Task: estimate the GGA-PBEsol result for monoclinic Nb₂CrMn₃Ru₆ [C2/m].
Answer: total magnetic moment per atom 1.05 μB per atom

Q: What does r2SCAN meta-GGA give for the rhombohedral V₂GaC(11-20) surface [R-3m] (film 7.3 angstroms in thickness)?
A: The work function Φ is 3.86 eV.

Q: What does HISS give for Sc substituting for Sn in Sr2SnO4 [Cmce] (25% Sc)?
A: The calculated widest gap in the density of states around EF is 4.760 eV, the calculated energy gap between occupied and unoccupied states is 1.098 eV, the net spin magnetization integrated over the cell is 1 μ_B and the largest single-site spin moment (m_max) is 0.448 μ_B.
Experiment gives undoped Sr2SnO4 (Cmce) an optical gap of 4.6 eV (roughly, at an unstated temperature, by optical absorption).

Task: estimate the DFT-LDA result for monoclinic Ca₂Mg₁₀Al₃Ga [C2] (remark: doubtful: it includes the strain energy of another functional's geometry).
Answer: formation energy -0.08 eV atom⁻¹

Q: What does MACE-MPA-0 (machine-learned potential) give for cubic Mo₁₂Rh₃Pb [Fm-3]?
A: The GH is 80.31 GPa, the Hill-averaged Young's modulus is 216.1 GPa, the maximum zone-centre phonon frequency ω_max of the modelled cell is 193.5 1/cm, the E_mix (ref. Mo₃Rh and Mo₃Pb, both Pm-3n) is -7.349 meV atom⁻¹, the νH is 0.345 and the vL (polycrystal) is 5.602 km/s.

Task: estimate the PET-MAD-S 1.6 (machine-learned potential) result for tetragonal Sr₄PbS₅ [I4/mmm].
Answer: formation energy -2.15 eV atom⁻¹

Q: What does vdW-DF-cx give for tetragonal Ru₂RhPt [P4mm]?
A: The DOS within ~0.4 eV of EF is 1.093 states/eV per atom.

Task: estimate the DFT-LDA result for As substituting for Sb (site 1 of 3) in In2Al2PSb3 [P1] (1 in 12).
Answer: energy of substitution -0.28 eV

Q: What does HSE06 hybrid DFT give for the orthorhombic Cd₂HgSSe₂(100) surface [Cmc2₁] (film 12.8 angstroms in thickness)?
A: The ionization energy is 6.19 eV.

Task: estimate the MACE-MPA-0 (machine-learned potential) result for hexagonal Zr₃Mn₃Ge₂Si [P-62m].
Answer: elastic stiffness constant C44 102.3 GPa, νH 0.277, vL (polycrystal) 5.449 km/s, polycrystalline transverse sound velocity 3.026 km/s and θD from the mean sound velocity 396.9 K

Task: estimate the DFT-LDA result for a neutral N vacancy (next to 4 Ga) in Ga3BN2P2 [P3m1] (32-atom cell, from the pure elements) (remark: doubtful: it includes the strain energy of another functional's geometry).
Answer: formation enthalpy 2.60 eV

Q: What does GGA-PBEsol give for the tetragonal NbIr₈(110) surface [I4/mmm] (film 11.6 angstroms in thickness)?
A: The DOS within ~0.2 eV of EF is 1.119 states/eV per atom.

Task: estimate the DFT-LDA result for the trigonal Ti₃MoAl₂(10-10) surface [P-3m1] (film 3.9 angstroms in thickness).
Answer: DOS within ~0.2 eV of EF 1.329 states/eV per atom

Q: What does N12 give for Fe2NiGa [F-43m]?
A: The total magnetic moment per atom is 1.17 μB per atom.
Experimentally, it has a saturation moment per atom of 1.222 μB (inverse Heusler, Hg2CuTi type, SQUID magnetometry).

Q: What does MACE-MPA-0 (machine-learned potential) give for hexagonal Sc₃CoAl₃Sn₂ [P-62m]?
A: The GH is 47.61 GPa, the Hill-averaged Young's modulus is 119.3 GPa, the elastic stiffness constant C11 is 127.0 GPa, the elastic stiffness constant C12 is 54.24 GPa, the elastic stiffness constant C13 is 55.05 GPa and the elastic stiffness constant C33 is 144.7 GPa.

Task: estimate the HSE06 hybrid DFT result for the (100) surface of Nb8Pt [I4/mmm] (9.7 Å film).
Answer: work function Φ 3.53 eV

Q: What does r2SCAN meta-GGA give for tetragonal RhAl₃ [P4₂/mnm]?
A: The DOS within ~0.4 eV of EF is 0.202 states/eV per atom.

Task: estimate the r2SCAN meta-GGA result for a neutral Ga_{Mg} center in trigonal Mg₃Y₃Cu₂Ga [P31m] (27-atom cell, μi = μi(pure element)).
Answer: formation enthalpy -0.80 eV

Q: What does HSE06 hybrid DFT give for the rhombohedral Hf₂CSb(11-20) surface [R-3m] (film 10.1 angstroms in thickness)?
A: The calculated bandgap energy is 0.00 eV.

Q: What does HSE06 hybrid DFT give for Mg substituting for Pd in Pd2B [Pnnm] (1 in 16) (remark: doubtful: it includes the strain energy of another functional's geometry)?
A: The energy of substitution is 0.49 eV.

Q: What does PET-OMat-S (machine-learned potential) give for monoclinic Ca₂La₂Pd₂CuAg [Cm]?
A: The formation energy is -0.52 eV atom⁻¹.

Q: What does GGA-PBEsol give for the tetragonal Sr₂Pd(100) surface [I4/mcm] (film 14.9 angstroms in thickness)?
A: The work function Φ is 2.41 eV.

Task: estimate the PET-OMat-S (machine-learned potential) result for a neutral V_{Sn} center (next to 5 S and 1 Te) in a sheet of Sn₂S₃Te (36-atom cell, μi = μi(pure element)).
Answer: formation enthalpy 1.88 eV

Q: What does MACE-MPA-0 (machine-learned potential) give for monoclinic Zr₂VN₂ [C2/m]?
A: The B0 is 208 GPa.